Compound; Space group; System; Theory; Calculated minimum direct band gap [eV]; experiment
SnGeSe2; Pmc21; +0.75% biaxial strain in the (001) plane; HSE06@PBE; 1.198; -
SnSiO4; I41md; +1% uniaxial strain along [001]; PBE+D3(BJ); 1.811; -
Ge8S2Se5Te; Pm; -2% uniaxial strain along [100]; HSE06@PBE; 0.950; -
zinc telluride; #186; at 2 GPa; HSE06@PBE; 2.430; ZnTe (F-43m) at ambient pressure: band gap = 2.39 eV (2 K)
HfGeSi2O8; P3m1; -; hybrid DFT (HSE06); 5.856; -
FeB2; Pnma; -2% biaxial strain in the (010) plane; DFT (PBEsol); 0.591; -
GaScAl2O6; #146; -0.8% biaxial strain in the (11-20) plane; DFT (PBE); 4.559; -
B-Ta2O5; C2/c; +2.25% shear strain between [001] and [010]; HSE06@PBE; 5.246; unstrained Ta2O5 (Amm2): band gap = 4.0 eV (powder, diffuse reflectance)
GaBAsP; #160; +1.5% uniaxial strain along [1-100]; HSE06@PBE; 1.841; -
Zn3SSeTe; P3m1; -; rSCAN; 0.877; -
Cu3AgBr4; #215; -1% biaxial strain in the (001) plane; DFT (LDA); 0.234; -
GeBiSbTe4; -; sheet; HSE06@PBE; 0.929; -
GeSiN2O; Cm; -1.5% biaxial strain in the (001) plane, other dimensions held; HSE03; 5.415; -
SnGeSi6; #111; at 2 GPa; GW (G₀W₀@PBE); 0.514; -
LuBiAl2O6; #123; at 5 GPa; SCAN; 3.373; -
ScAuZr2O6; #121; on the lattice of ScAgZr2O6; DFT (r2SCAN); 1.306; -
chromium trioxide; #40; -0.8% biaxial strain in the (010) plane; DFT (r2SCAN); 2.311; unstrained CrO3 (Ama2): band gap = 2.0 eV
SnSi4C5; P3m1; -0.75% biaxial strain in the (0001) plane; HSE06@PBE; 3.378; -
Sc2InN3; I4/mmm; -; GW (G₀W₀@PBEsol); 1.639; -
beta-quartz silica; -; +1.5% uniaxial strain along [1-100]; HSE06@PBE; 7.652; unstrained SiO2 (P42/mnm): optical gap = 8.75 eV (single crystal, 290 K, optical absorption threshold)
InGa3N4; P3m1; +1% biaxial strain in the (0001) plane; GW (G₀W₀@PBE); 1.216; InGa3N4 (alloy, P63mc): band gap = 2.55 eV (film, 105 nm, 295 K, optical transmission)
ZrSiO4; Fmmm; -; DFT (PBE); 4.179; -
Hf3TiO8; #115; on the lattice of Hf3ZrO8; r2SCAN+rVV10; 2.586; -
2H-silicon; -; -; DFT (LDA); 1.079; Si (Fd-3m): smallest direct gap = 3.4 eV (298 K, at Γ)
InAlO3; #155; -1.2% biaxial strain in the (10-10) plane; DFT (PBEsol); 2.598; -
wurtzite-derived magnesium germanium nitride; -; -2% biaxial strain in the (001) plane; HSE06@PBE; 4.495; MgGeN2 (Pna21): band gap = 4.28 eV (film, optical transmittance)
InAlP2; #115; -; PBE+D3(BJ); 1.756; Al0.5In0.5P (alloy, F-43m): smallest direct gap = 2.69 eV (film, 5 K)
Li3Te4TaO12; #1; -; hybrid DFT (HSE06); 4.348; -
LaSnAlTiO6; #216; -; DFT (PBE); 2.133; -
GaAlO3; Cm; +1% biaxial strain in the (001) plane; DFT (PBEsol); 3.152; GaAlO3 (alloy, R-3c): band gap = 6.45 eV (film, XPS energy-loss onset)
h-BN; P63/mmc; -1.5% biaxial strain in the (0001) plane; HSE06@PBE; 4.975; BN (hexagonal (layered), P63/mmc): smallest direct gap = 6.42 eV (film, 300 K, photocurrent excitation spectroscopy)
Al3PAs2; P3m1; -; HSE06@PBE; 2.965; -